Computed values

Within PBE, a B_C center in Si4C3Ge (#215) (1/12 substitution) is found to have a lattice parameter a of 4.712 Å, an average of the 4 shortest interatomic distances from the doping site of 2.073 Å and a change in cell volume per atom of 0.839 %.

GaRhLi2 (#216) was studied in PBE, where its density of electronic states g(E) within roughly 0.4 eV on either side of the Fermi level equals 0.331 states/eV per atom.

Within PBE, a Lu_Sr center in Cu2SrO2 (#70) (1/6 substitution) is found to have a ΔE_sub of 0.5 eV.

A neutral Sc vacancy in B2 ScAg (Pm-3m) (32-atom cell, Sc-rich) was studied in PBEsol, where its energy of formation equals 2.2 eV.

Within PBEsol, a (001)-oriented surface of pyrite-type PdSb2 (t_film = 12.9 Å) is found to have a ⟨d_NN⟩ of 2.621 Å, a film thickness t from the outermost nuclear positions of 10.90 Å and a separation of the closest pair of atoms of 2.598 Å.

As measured, SnO2 (rutile, P42/mnm) has an electron affinity of 4.5 eV (approximate, from conduction band minimum versus vacuum). Within PBEsol, the (0001) surface of SnO2 (P3121) (6.3 Å film) is found to have an EA of 6.4 eV.

A (001)-oriented surface of cotunnite-type BaH2 (t_film = 7.8 Å) was studied in r2SCAN (remark: doubtful: it includes the strain energy of another functional's geometry), where its surface energy σ equals 0.5 J/m2.

Within PBEsol, a (100)-oriented surface of Ru2ThGe2 (#139) (t_film = 8.5 Å) is found to have a density of electronic states g(E) within roughly 0.2 eV on either side of the Fermi level of 0.760 states/eV per atom.

Experiment gives bulk AlN (zincblende, F-43m) a band gap of 5.34 eV. A (110)-oriented surface of cubic AlN (#216) (t_film = 4.7 Å) was studied in HSE06, where its calculated bandgap energy equals 2.8 eV.

A neutral B interstitial in ZrTiSi4 (F222) (36-atom cell, from the pure elements) was studied in r2SCAN (remark: doubtful: it includes the strain energy of another functional's geometry), where its energy of formation equals 0.0 eV.

Within r2SCAN+D3(BJ), a two-dimensional crystal of MoWSe2Te2 (#31) (thickness of 3 layers) is found to have a ⟨d_NN⟩ of 2.614 Å, a separation of the outermost nuclei along the surface normal of 17.50 Å and an avg. interlayer spacing of 6.790 Å.

ordered LiMg0.25Hg0.75 (#229) was studied in PBEsol, where its density of electronic states g(E) within roughly 0.4 eV on either side of the Fermi level equals 0.349 states/eV per atom.

When Si3N4 (cubic spinel, Fd-3m) is measured, the band gap is 4.8 eV (powder, soft X-ray absorption and emission spectroscopy). beta-Si3N4 (P63/m) was studied in GLLB-SC, where its calculated direct band gap equals 7.444 eV.

ordered SrTe0.75Se0.25 (#221) was studied in PET-OMAD-S (machine-learned potential), where its bulk modulus B equals 39 GPa.

A two-dimensional crystal of InS (#194) (thickness of 3 layers) was studied in PBE+D3(BJ)+SOC, where its E_vac − E_VBM equals 6.0 eV.

Within PBE, AgAl3 (#221) is found to have a density of electronic states g(E) within roughly 0.2 eV on either side of the Fermi level of 0.341 states/eV per atom and an avg. Fermi velocity v_F of 12.94 10⁵ m/s.